rhombohedral Mn4Rh3Pt (space group R-3m, no. 166) was studied in r2SCAN, where its logarithmic volume derivative of the magnetic moment equals 0.37 and its K equals 175 GPa.
A-site-ordered spinel CuInCr4S8 was studied in r2SCAN, where its logarithmic volume derivative of the magnetic moment equals 0.44 and its K equals 91.8 GPa.
Within r2SCAN, hexagonal CeRh6Ge4 (space group P-6m2, no. 187) is found to have a logarithmic volume derivative of the magnetic moment of 2.22 and a K of 189 GPa.
Within r2SCAN, hexagonal Sc2Co12As7 (space group P-6, no. 174) is found to have a logarithmic volume derivative of the magnetic moment of 1.02 and a K of 173 GPa.
Within r²SCAN+U, 12R-Rb2LiFeF6 is found to have a logarithmic volume derivative of the magnetic moment of 0.00 and a K of 45.7 GPa.
Measurements on EuCoGe3 (I4mm) find a bulk modulus of 75.6 GPa (BaNiSn3-type tetragonal, 300 K, synchrotron powder XRD). EuCoGe3 (space group I4mm) was studied in r2SCAN, where its logarithmic volume derivative of the magnetic moment equals 0.06 and its K equals 94.9 GPa.
Within r²SCAN+rVV10, monoclinic La6P5 (space group C2/m, no. 12) is found to have a logarithmic volume derivative of the magnetic moment of -0.14 and a K of 62.1 GPa.
Within r2SCAN, tetragonal Zr5IrCu4 (space group P4/mmm, no. 123) is found to have a logarithmic volume derivative of the magnetic moment of 0.62 and a K of 137 GPa.
Within r2SCAN, Mg3HfCo8 (space group P3m1) is found to have a logarithmic volume derivative of the magnetic moment of 0.80 and a K of 138 GPa.
rhombohedral SrAlF6 (space group R-3m, no. 166) was studied in r2SCAN, where its logarithmic volume derivative of the magnetic moment equals 0.05 and its K equals 72.8 GPa.
rhombohedral ZnInF6 (space group R-3, no. 148) was studied in r2SCAN, where its logarithmic volume derivative of the magnetic moment equals 0.02 and its K equals 22.8 GPa.
Within r2SCAN, rhombohedral SrCa2Ni9 (space group R-3m, no. 166) is found to have a logarithmic volume derivative of the magnetic moment of 1.61 and a K of 110 GPa.